DFT results

compound; space group; system; experiment; method; remark; V/N [Å3/atom]
rhombohedral Ba4N2HI; R-3m; -; -; DFT-PBEsol; -; 26.7
monoclinic CuAg3In2; P2/m; -; -; DFT-HSE06; -; 18.3
antiperovskite Sr3PbO; Pm-3m; -; volume = 27.32 Å³/atom (diffraction); HISS+SOC; -; 27.1
tetragonal AgAl3As2Te2; P-4m2; -; -; SCAN+rVV10; -; 26.1
BaZn2Ni; R-3m; -; -; DFT (LDA); -; 20.9
orthorhombic BaYCuSe3; Cmcm; -; -; DFT-PBEsol; -; 24.8
cubic Mg3PBr3; Pm-3m; -; -; PET-OMAD-S (machine-learned potential); -; 22.4
cubic MgTaRh2; Fm-3m; -; -; BEEF-vdW; -; 15.7
hexagonal TiRu2; P-6m2; -; -; PET-OMAD-S (machine-learned potential); -; 14.0
Ta4NiCo; I422; +0.5% uniaxial strain along [001]; -; DFT-HSE06; -; 15.4
rocksalt ScN; Fm-3m; [111] axis strained uniaxially by +3%; unstrained ScN (Fm-3m): volume = 11.46 Å³/atom (diffraction); DFT-PBEsol; -; 11.4
trigonal RuIr2Ag; P3m1; -; -; DFT-PBEsol; -; 14.5
rhombohedral YNbN2; R-3m; -; -; HSE12s+SOC; -; 12.0
trigonal BaMgNa2V2O8; P-3; -; -; PET-OMAD-S (machine-learned potential); -; 13.3
tetragonal Hf4SnPbAs6; I-42m; -; -; DFT (LDA); -; 19.6
tetragonal MgLa2N2; I4/mmm; -; -; DFT-PBEsol; -; 18.9
monoclinic InGaAl2N4; Cm; -; -; MACE-MPA-0 (machine-learned potential); -; 12.1
delafossite CuAlO2; R-3m; -; volume = 10.04 Å³/atom (diffraction); DFT-r2SCAN; -; 9.9
trigonal BePb2SSe2; P-3m1; -; -; PET-OMAD-S (machine-learned potential); -; 22.3
tetragonal CaAg2In; I4/mmm; -; -; optB88-vdW; -; 21.8
cubic MgYScAl; F-43m; -; -; DFT-PBEsol; -; 22.2
GeSn3; I-42d; -; -; GFN1-xTB (tight binding); -; 30.9
orthorhombic MoC; Cmcm; -; -; DFT-r2SCAN; -; 11.3
orthorhombic MgZrN2; Pnma; -; -; DFT-PBEsol; -; 13.1
trigonal Mo3S3Se2Te; P3m1; [1-100] axis strained uniaxially by +1.6%; -; rVV10; -; 20.8
InAl2NP2; Imm2; -; -; DFT-PBEsol; -; 18.1
orthorhombic IF3; Cmc2_1; under an applied pressure of 4 GPa; -; r2SCAN+D3(BJ); doubtful: it relaxed to a cell whose proportions differ from the given one's by over 8%; 15.0
tetragonal SrIrCoB2; I-4m2; -; -; HSE12s; -; 15.2
CuF3; C2/m; -; -; HSE06+D3(BJ); -; 12.3
SrAg2Te2; P-3m1; -; -; DFT-r2SCAN; -; 29.5
monoclinic Ca6STeSe4; C2/m; -; -; PET-MAD-S 1.6 (machine-learned potential); -; 26.7
tetragonal Ti2HfGa5; I4mm; -; -; DFT-PBEsol; -; 16.0